DFT results

[r²SCAN+rVV10] CdHg4Te5 in #4: computed minimum vertical gap between the valence and conduction bands = 0.53 eV; vs observed: Hg0.8Cd0.2Te (alloy, F-43m): band gap = 0.16 eV (298 K, optical absorption)
[HSE06] InLaN2 in #166: computed minimum vertical gap between the valence and conduction bands = 2.68 eV, computed band gap including spin-orbit coupling = 1.92 eV
[HSE06] CuGe2N3 in Cmc21: computed minimum vertical gap between the valence and conduction bands = 1.63 eV, computed band gap including spin-orbit coupling = 1.41 eV
[HSE06] RuZnP2O7 in #14: computed minimum vertical gap between the valence and conduction bands = 3.50 eV
[HSE06] VO2(OH)·H2O in #7: computed minimum vertical gap between the valence and conduction bands = 3.76 eV
[HSE06] V2O5 in #58: computed minimum vertical gap between the valence and conduction bands = 2.51 eV, crystal density = 2.75 g/cm3, E_compound − E_competing phases = 6 meV per atom; vs observed: V2O5 (Pmmn): smallest direct gap = 2.3 eV (powder, diffuse reflectance); V2O5 (orthorhombic, Pmmn): density = 3.36 g/cm³
[HSE06] Zn3CdP8 in #5: computed minimum vertical gap between the valence and conduction bands = 2.23 eV, computed band gap including spin-orbit coupling = 1.98 eV
[HSE06] BeZn3Te4 in #31: computed minimum vertical gap between the valence and conduction bands = 2.63 eV